Simulation summary

When RuSi (space group P2_13, no. 198) (using the FeSi cell parameters) is calculated with DFT-HSE06 (remark: doubtful: the step to a band edge, which was taken from another method's bands, may not hold here), the computed bandgap energy is 0.5 eV.
When zinc-blende BeTe (P = 0.5 GPa) is calculated with GW (G0W0@PBE), the computed bandgap energy is 2.8 eV. Experimentally, BeTe (zincblende, F-43m) at ambient pressure has a band gap of 2.7 eV.
We ran DFT-PBEsol on tetragonal rutile O2Sn ((001) biaxial strain, ε_∥ = -1.5%, ε_⊥ = 0) and found that its computed bandgap energy is 1.2 eV. When unstrained O2Sn (P42/mnm) is measured, the band gap is 3.54 eV.
When HgS2Zn (space group P3m1, no. 156) is calculated with DFT-PBEsol, the computed bandgap energy is 0.4 eV.
We ran DFT-HSE06 on delafossite CuGaO2 (space group R-3m) (-1% biaxial strain in the (0001) plane) and found that its computed bandgap energy is 2.5 eV. In the lab, unstrained CuGaO2 (R-3m) shows a band gap of 2.55 eV (powder, optical absorption).
When wurtzite ZnTe (space group P63mc) is calculated with HSE06@PBE, the computed bandgap energy is 2.2 eV. Experimentally, ZnTe (P63mc) has a band gap of 2.3 eV (nanostructure, micro-photoluminescence of single nanowires at room temperature).
When Ge2PbSi (space group P-4m2, no. 115) is calculated with DFT (LDA), the computed bandgap energy is 0.0 eV.
We ran GW (G0W0@PBEsol) on B1 ClK and found that its computed bandgap energy is 8.0 eV. Experiment gives it a band gap of 8.5 eV (NaCl type).
We ran HSE06@PBE on ringwoodite (Mg2O4Si) ((001)-plane biaxial strain: +0.8%) and found that its computed bandgap energy is 6.8 eV. As measured, unstrained Mg2O4Si (forsterite, Pnma) has a band gap of 8.8 eV.
When berndtite (S2Sn) (space group P-3m1, no. 164) ((0001)-plane biaxial strain: -2%) is calculated with PBE+D3, the computed bandgap energy is 1.3 eV. Measurements on unstrained S2Sn (P-3m1) find a band gap of 2.2 eV (298 K, direct).
We ran DFT (LDA) on wurtzite MgTe (space group P63mc) and found that its computed bandgap energy is 2.3 eV. Experiment gives it a band gap of 3.49 eV (β, wurtzite, direct).
We ran DFT (LDA) on O4PSc (space group I4_1/amd, no. 141) (using the YPO4 cell parameters) and found that its computed bandgap energy is 4.1 eV. In experiments on unstrained O4PSc (I41/amd), the optical gap is 7.5 eV (powder, exciton peak in VUV luminescence excitation spectrum).
When CSi (space group P3m1, no. 156) (P = 5 GPa) is calculated with GFN1-xTB (tight binding), the computed bandgap energy is 2.2 eV. Experiment gives CSi (6H, P63mc) at ambient pressure a band gap of 3.0 eV (300 K).
When rock-salt ScN (space group Fm-3m) (+2% uniaxial strain along [001], other dimensions held) is calculated with DFT-PBE, the computed bandgap energy is 0.0 eV. In the lab, unstrained ScN (Fm-3m) shows a band gap of 0.9 eV.
We ran GW (G0W0@PBEsol) on C2SiZr (space group R3m, no. 160) (+2.25% axial strain in the [0001] direction) and found that its computed bandgap energy is 1.3 eV.
We ran GW (G0W0@PBE) on antifluorite K2Te and found that its computed bandgap energy is 3.6 eV.